How well do first-principles methods describe V3Al (Fm-3m)?

Lattice constant a. Calculations give 5.988 Å with PBEsol and 6.029 Å with r2SCAN. In the lab it is 6.144 Å (D03 (pseudo-Heusler), synchrotron x-ray diffraction).